DFT results

Crystal, Space group, Case, Theory, Remark, Highest optical phonon frequency at Γ [cm^-1], experimental value
tetragonal Co2Fe2Pt3, I4mm, -, PET-OMat-S (machine-learned potential), without LO-TO splitting, 254, -
tetragonal PdV3Zn8, P4/mmm, -, MACE-MPA-0 (machine-learned potential), not the ground state; without LO-TO splitting, 245, -
tetragonal SSeTe2Zn4, P-42m, -, PET-OMat-S (machine-learned potential), without LO-TO splitting, 246, -
orthorhombic O6Pb2ScTa, Amm2, -, SevenNet-0+D3(BJ) (machine-learned potential), without LO-TO splitting, 740, "O6Pb2ScTa (Fm-3m): highest zone-centre phonon 823 cm⁻¹ (single crystal, Raman scattering)"
Mg2SnSiO6, R3, -, MACE-MPA-0 (machine-learned potential), without LO-TO splitting, 679, -
monoclinic SSeSn4Te2, P2/m, -, MACE-MPA-0 (machine-learned potential), without LO-TO splitting, 142, -
3R-S2W, -, "-2.25% biaxial strain in the (0001) plane, other dimensions held", PBE+D3(BJ), without LO-TO splitting, 442, "S2W (P63/mmc): highest zone-centre phonon 438 cm⁻¹ (at 300 K, by infrared reflectance, on a pressed pellet)"
rhombohedral LiNaO6Ta2, R3, -, GGA-PBEsol, without LO-TO splitting, 926, -
rhombohedral NiW, R-3m, -, GGA-PBE, without LO-TO splitting, 245, -
cubic Br6Cs2PbV, Fm-3m, -, GGA-PBEsol, without LO-TO splitting, 205, -
trigonal Cd2Se3Sn, P-3m1, -, GGA-PBEsol, without LO-TO splitting, 172, -
WMo3Se8, P-6m2, +4.5% shear strain between [0001] and [11-20], r²SCAN+D3(BJ), without LO-TO splitting, 357, -
vacancy-ordered double perovskite Cs2SnCl6, Fm-3m, -1% biaxial strain in the (110) plane, GGA-PBE, without LO-TO splitting, 281, "unstrained Cs2SnCl6 (vacancy-ordered double perovskite, Fm-3m): highest zone-centre phonon 308 cm⁻¹ (powder, Raman spectroscopy)"
SrAl2TiO6, P4/mmm, -, rigid-ion Morse (force field), without LO-TO splitting, 858, -
orthorhombic BN, Fmm2, +0.75% biaxial strain in the (010) plane, LDA, without LO-TO splitting, 1353, "unstrained BN (hexagonal, AA' stacking, P63/mmc): highest zone-centre phonon 1366 cm⁻¹ (Raman spectroscopy)"
rhombohedral HgTe2Zn, R3m, +1% biaxial strain in the (0001) plane, Stillinger-Weber (force field), without LO-TO splitting, 264, -
rhombohedral BaO3Ti, R3m, -, GGA-PBE, without LO-TO splitting, 541, "highest zone-centre phonon 522 cm⁻¹ (single crystal, Raman scattering)"
cubic Mg3O4Zn, Pm-3m, +2.25% shear strain between [001] and [110], GGA-PBEsol, without LO-TO splitting, 517, -
orthorhombic GeO4Sn, Cmmm, on the lattice of GeTiO4, GGA-PBE, without LO-TO splitting, 845, -
HfCl4, P2/c, -, rev-vdW-DF2, without LO-TO splitting, 385, -
rock-salt BrNa, -, +3% uniaxial strain along [001], r²SCAN+rVV10, doubtful; without LO-TO splitting, 141, "BrNa (Fm-3m): highest zone-centre phonon 135 cm⁻¹ (film, far-infrared transmission)"
rhombohedral CdSb2Sn, R3m, -, PET-OMAD-S (machine-learned potential), without LO-TO splitting, 186, -
C, -, sheet, GFN1-xTB (tight binding), without LO-TO splitting, 1503, -
orthorhombic O4TeZn, Pnma, -, MACE-MPA-0 (machine-learned potential), without LO-TO splitting, 769, -